Computed values

compound; space group; system; functional; result; measured
Co2RhAl; P4/mmm; -; GGA-PBEsol; "density of states within about 0.2 eV of the Fermi level 1.456 states/eV per atom; mean Fermi velocity 1.942 10⁵ m/s; spin polarisation near the Fermi level -63.83 %; largest spin moment on one atom 1.627 μB"; -
RuAl; I41/amd; -; r2SCAN+SOC; "density of states within about 0.2 eV of the Fermi level 0.846 states/eV per atom; mean Fermi velocity 3.380 10⁵ m/s"; -
Sn3Se4Te2; P3m1; at 2 GPa; MS-PBEl; density of states within about 0.2 eV of the Fermi level 0.195 states/eV per atom; -
Au2AgIn2Sn; P-4m2; -; WC; density of states within about 0.2 eV of the Fermi level 0.330 states/eV per atom; -
orthorhombic SnSiGe2; Fmm2; biaxially strained by +4.5% in the (010) plane, cell otherwise fixed; SOGGA; "density of states within about 0.2 eV of the Fermi level 0.087 states/eV per atom; energy relative to the unstrained cell 41.29 meV/atom; mean in-plane stress, positive in tension 5.240 GPa"; -
cubic Fe3Si; Fm-3m; -0.8% [001] uniaxial strain; r²SCAN; "density of states within about 0.2 eV of the Fermi level 0.721 states/eV per atom; mean Fermi velocity 4.058 10⁵ m/s; spin polarisation near the Fermi level -43.16 %; largest spin moment on one atom 2.659 μB; energy relative to the unstrained cell 0.041 meV/atom; uniaxial stress, positive in tension -0.240 GPa"; unstrained Fe3Si (DO3 ordered, Fm-3m): ordered moment 1.35 μB (for Fe, polarized neutron diffraction)
rhombohedral Y3C2; R-3m; -; BEEF-vdW; density of states within about 0.2 eV of the Fermi level 0.337 states/eV per atom; -
tetragonal InGaBi2; I-42d; -; r²SCAN; density of states within about 0.2 eV of the Fermi level 0.046 states/eV per atom; -
cubic RhZnSn; F-43m; -; HSE; "density of states within about 0.2 eV of the Fermi level 0.407 states/eV per atom; mean Fermi velocity 10.53 10⁵ m/s; shear modulus (Hill average) 25.81 GPa; Young's modulus (Hill average) 72.23 GPa; elastic constant C11 149.5 GPa; elastic constant C12 104.8 GPa"; -
cubic Cu3AsSe4; P-43m; at 1 gigapascals; GGA-PBEsol; density of states within about 0.2 eV of the Fermi level 0.394 states/eV per atom; -
orthorhombic V2Ag; Fmmm; -; GGA-PBEsol; "density of states within about 0.2 eV of the Fermi level 0.901 states/eV per atom; mean Fermi velocity 2.800 10⁵ m/s; shear modulus (Hill average) 47.27 GPa; Young's modulus (Hill average) 129.3 GPa; Drude plasma energy (mean over directions) 4.438 eV; resistivity times mean free path, ρλ (mean over directions) 10.16 10⁻¹⁶ Ω m²"; -
cubic Sr6AlFeO2; Fm-3m; -; BEEF-vdW; "density of states within about 0.2 eV of the Fermi level 1.003 states/eV per atom; spin polarisation near the Fermi level -88.05 %; largest spin moment on one atom 2.819 μB"; -
monoclinic CuPdAg4; C2/m; -; GGA-PBEsol; "density of states within about 0.2 eV of the Fermi level 0.306 states/eV per atom; shear modulus (Hill average) 37.67 GPa; Young's modulus (Hill average) 103.5 GPa; Poisson's ratio (Hill average) 0.374; longitudinal speed of sound in a polycrystal 4.169 km/s; transverse speed of sound in a polycrystal 1.869 km/s"; -
trigonal Sr3N2; P-3m1; -; GGA-PBEsol; density of states within about 0.2 eV of the Fermi level 0.854 states/eV per atom; -
rhombohedral MnHfH6; R-3m; -; WC; "density of states within about 0.2 eV of the Fermi level 0.281 states/eV per atom; spin polarisation near the Fermi level -96.63 %; largest spin moment on one atom 1.109 μB"; -
base-centered orthorhombic (BCO) NiTi; -; biaxial ε_∥ = -1%, (001) plane; r2SCAN+rVV10; "density of states within about 0.2 eV of the Fermi level 0.484 states/eV per atom; mean Fermi velocity 2.603 10⁵ m/s; energy relative to the unstrained cell 1.544 meV/atom; mean in-plane stress, positive in tension -2.074 GPa"; -